According to HISS, the Sn$_\text{Bi}$ defect in BaBi$_{2}$Al$_{2}$O$_{7}$ [R32] (on 1 of 8 sublattice sites) (remark: doubtful) has a theoretical widest gap near the Fermi level of 2.389 eV.
At the DFT (PBEsol) level, the Ge$_\text{Al}$ defect in AlVO$_{4}$ [F$\bar{4}$3m] (on 1 of 8 sublattice sites) shows a theoretical widest gap near the Fermi level of 3.266 eV and a theoretical gap between filled and empty levels of 0.000 eV.
At the TM level, Nb4Co5Sb5 [I-4] shows a theoretical widest gap near the Fermi level of 1.039 eV and a theoretical gap between filled and empty levels of 1.039 eV.
According to DFT-LDA, the Al$_\text{i}$ (q = 0) defect in Al$_{8}$As$_{7}$Sb [Cm] (48 atoms per supercell) has a theoretical widest gap near the Fermi level of 0.809 eV and a theoretical gap between filled and empty levels of 0.000 eV.
At the r2SCAN+rVV10 level, the Co$_\text{Nb}$ defect in Mg$_{3}$Nb$_{6}$O$_{11}$ [P$\bar{3}$m1] (on 1 of 12 sublattice sites) shows a theoretical widest gap near the Fermi level of 0.308 eV and a theoretical gap between filled and empty levels of 0.308 eV.
At the DFT-LDA level, the Y$_\text{i}$ (q = 0) defect in YScN$_{2}$ [C2/m] (32 atoms per supercell) shows a theoretical widest gap near the Fermi level of 0.452 eV and a theoretical gap between filled and empty levels of 0.000 eV.
According to hybrid DFT (HSE06), the v$_\text{Cd}$ (q = 0) defect in MgCdTe$_{2}$ [Pmn2$_{1}$] (32 atoms per supercell) (remark: doubtful: the cells may be in different spin or electronic states, so their differences needn't come from the stated change) has a theoretical widest gap near the Fermi level of 2.216 eV.
At the HSE12 level, the v$_\text{Se}$ (q = 0) defect (next to 1 Pt and 2 Sn) in a sheet of Sn$_{2}$PtS$_{4}$Se$_{2}$ (27 atoms per supercell) shows a theoretical widest gap near the Fermi level of 2.033 eV and a theoretical gap between filled and empty levels of 2.033 eV.
At the DD-RSH-CAM level, ilmenite-type ZnSnO3 [R-3] shows a theoretical widest gap near the Fermi level of 4.877 eV and a theoretical gap between filled and empty levels of 4.877 eV. In experiments on it, the band gap is 3.7 eV (powder, optical absorption).
At the DFT (PBEsol) level, the I$_\text{Br}$ defect (5-fold site) in Li$_{2}$MgBr$_{4}$ [Cmmm] (3.12% I-doped) shows a theoretical widest gap near the Fermi level of 4.323 eV and a theoretical gap between filled and empty levels of 4.323 eV.
According to hybrid DFT (HSE06), the As$_\text{N}$ defect (next to 3 Be and 1 P) in Be$_{2}$PN$_{3}$ [Cmc2$_{1}$] (on 1 of 18 sublattice sites) has a theoretical widest gap near the Fermi level of 4.120 eV and a theoretical gap between filled and empty levels of 4.120 eV.
At the optB88-vdW level, LuCuPbSe$_{3}$ [Cmcm] shows a theoretical widest gap near the Fermi level of 1.044 eV and a theoretical gap between filled and empty levels of 1.044 eV.
At the N12 level, Ta substituting for V in wolframite-type InVO4 [P2/c] (1 in 4) shows a theoretical widest gap near the Fermi level of 1.944 eV and a theoretical gap between filled and empty levels of 1.944 eV.
At the hybrid DFT (HSE06) level, Sc$_{4}$InGaN$_{6}$ [Pm] shows a theoretical widest gap near the Fermi level of 1.873 eV and a theoretical gap between filled and empty levels of 1.873 eV.
According to r2SCAN+D3(BJ), Cd2Zn4S3Se3 [Pmm2] has a theoretical widest gap near the Fermi level of 1.637 eV and a theoretical gap between filled and empty levels of 1.637 eV.
According to DD-r2SCANH, KCl3 [P-1] has a theoretical widest gap near the Fermi level of 5.252 eV and a theoretical gap between filled and empty levels of 5.252 eV.
According to DFT (r2SCAN), In$_{5}$Ga$_{3}$P$_{8}$ [R3m] has a theoretical widest gap near the Fermi level of 1.021 eV and a theoretical gap between filled and empty levels of 1.021 eV.
According to DFT (r2SCAN), Al substituting for Sn (site 1 of 2) in NaLiSn2Br6 [R3] (1 in 6) has a theoretical widest gap near the Fermi level of 1.667 eV and a theoretical gap between filled and empty levels of 1.667 eV.
At the DSH level, Zn$_{3}$V$_{2}$O$_{8}$ [Cmce] shows a theoretical widest gap near the Fermi level of 5.654 eV and a theoretical gap between filled and empty levels of 5.654 eV. Measurements on it find a band gap of 2.96 eV (powder, UV-vis absorption edge with integrating sphere).
At the EV93 level, the Fe$_\text{Be}$ defect in zinc-blende BeTe (on 1 of 16 sublattice sites) shows a theoretical widest gap near the Fermi level of 0.989 eV and a theoretical gap between filled and empty levels of 0.000 eV. In the lab, undoped BeTe (zinc blende, F-43m) shows a band gap of 2.8 eV (300 K, indirect, optical reflection).
At the DD-r2SCANH level, P substituting for Sb in Al5AsSb4 [I-4] (1 in 16) shows a theoretical widest gap near the Fermi level of 1.906 eV and a theoretical gap between filled and empty levels of 1.906 eV.
According to PBEsol+D3(BJ), the v$_\text{Cs}$ (q = 0) defect in CsNa$_{2}$H$_{3}$ [Immm] (30 atoms per supercell) has a theoretical widest gap near the Fermi level of 3.122 eV and a theoretical gap between filled and empty levels of 0.000 eV.
At the HSE06+D3(BJ) level, Zn substituting for In (next to 6 S) in In2Sb2S3Te3 [R3m] (12.5% Zn) (remark: doubtful: the k-mesh, or the interpolation on it, may be too coarse) shows a theoretical widest gap near the Fermi level of 0.381 eV.
According to hybrid DFT (HSE06), the v$_\text{Al}$ (q = 0) defect (site 3 of 3) in InAl$_{3}$P$_{3}$As [Pmm2] (32 atoms per supercell) (remark: doubtful: the moment doesn't fit the electron count, so bands are partly filled on this k-mesh) has a theoretical widest gap near the Fermi level of 1.058 eV, a theoretical gap between filled and empty levels of 0.000 eV, a net spin moment of the cell of 2 μB and a largest spin moment on one atom of 0.432 μB.